Task: estimate the GGA-PBEsol result for Cs2GeF6 (Fm-3m).
Answer: cell volume per atom 19.8 A^3/atom
Experiment gives it a volume of 20.18 Å³/atom (diffraction).

Q: What does LDA give for galena (PbS) (Fm-3m)?
A: The cell volume per atom is 24.5 A^3/atom.
In the lab, PbS (Fm-3m) shows a volume of 26.06 Å³/atom (250 K, diffraction).

Q: What does PET-OMat-S+D3(BJ) (machine-learned potential) give for zinc-blende GaAs (F-43m) (at a pressure of 2 GPa)?
A: The cell volume per atom is 22.3 A^3/atom.
Measurements on GaAs (F-43m) at ambient pressure find a volume of 22.59 Å³/atom (diffraction).

Task: estimate the PBE+rVV10L result for tetragonal Ca3BN3 (P4/mmm).
Answer: cell volume per atom 14.6 A^3/atom
In experiments on it, the volume is 14.78 Å³/atom (diffraction).

Task: estimate the LDA result for Ti2AlC MAX phase (P63/mmc) (+2% biaxial strain in the (0001) plane).
Answer: cell volume per atom 13.7 A^3/atom

Q: What does PW91 give for ZnTe (F-43m)?
A: The cell volume per atom is 29.1 A^3/atom.
Measurements on it find a volume of 28.22 Å³/atom (diffraction).

Task: estimate the GGA-PBEsol result for rock-salt NbC (Fm-3m) (-1.6% biaxial strain in the (001) plane).
Answer: cell volume per atom 10.7 A^3/atom
Measurements on unstrained NbC (Fm-3m) find a volume of 11.16 Å³/atom (diffraction).

Q: What does r²SCAN give for wurtzite ZnO (P6_3mc)?
A: The cell volume per atom is 11.8 A^3/atom.
Measurements on it find a volume of 11.80 Å³/atom (diffraction).